Experimentally, TbCd3 (P63/mmc) has a volume of 23.12 Å³/atom (diffraction). At the DFT-r2SCAN level, hexagonal TbCd3 in P63/mmc shows an average volume per atom of 23 A^3/atom.
Experimentally, ZrB (NaCl type, Fm-3m) has a density of 6.7 g/cm³ (X-ray). At the DFT-r2SCAN level, rock salt ZrB in Fm-3m (non-spin-polarized) shows a calculated density of 5.72 g cm⁻³, a cohesive energy per atom of 6.36 eV/atom and a D(E_F) of 0.552 per eV per atom.
At the r2SCAN+rVV10 level, tetragonal SmCr4Al8 in I4/mmm shows a {001} Wulff area fraction of 2.2 %.
According to DFT-r2SCAN, tetragonal FePt2 in I4/mmm has a bulk elastic modulus of 234 GPa.
At the r2SCAN+U level, Magnéli phase V5O9 shows a G of 91 GPa and an E-modulus of 236 GPa.
According to r2SCAN+U+rVV10, orthorhombic CrCl2F in Immm has a G of 26 GPa and an E-modulus of 63 GPa.
At the r2SCAN+rVV10 level, triclinic Hg7In32TcSe24(-111) surface in P1 shows a surface formation energy of 0.4 J/m2.
According to DFT-r2SCAN, orthorhombic NdMgNi4H4 in Pmn21 (remark: 4f moments left out) has a largest site-resolved magnetic moment of 0.35 μB, a magnetic polarization J of 0.00 T, a Fermi-level spin polarization magnitude of 0.00 % and an energy by which FM order is favored over the best competing order of -8 meV per magnetic atom.
According to r2SCAN+rVV10, cubic LuIn in Pm-3m has a net magnetic moment μ of 0.0 μB per atom.
According to DFT-r2SCAN, hexagonal HfTa2GeC2 in P63/mmc has a calculated density of 13.02 g cm⁻³, a cohesive energy per atom of 7.62 eV/atom and a D(E_F) of 0.358 per eV per atom.
At the DFT (LDA) level, hexagonal YCo(CN)6(10-10) surface in P63/mmc (non-spin-polarized) shows a surface formation energy of 0.7 J/m2.
According to DFT-r2SCAN, Sr2Zr3O8 in C2/m has a hole polaron level depth (ε_pol − E_VBM) of 2.15 eV and a stabilisation energy of the self-trapped hole relative to the delocalised hole of 0.772 eV.
At the DFT-r2SCAN level, triclinic Ag13In2 in P-1 shows an average volume per atom of 18 A^3/atom.
According to DFT-r2SCAN, a neutral vacant Pd site (Va_Pd) in cubic Zr6Pd7Ga16 in Fm-3m (μ_Pd at the Pd-rich limit) has a formation enthalpy of 1.9 eV.
At the r2SCAN+rVV10 level, trigonal CoAuSn2 in P-3m1 (remark: the magnetic order is undecided) shows a net magnetic moment μ of 0.0 μB per atom.
According to r2SCAN+D4, monoclinic B15AsSe16 in Cm has a ΔH_f of -0.1 eV/atom.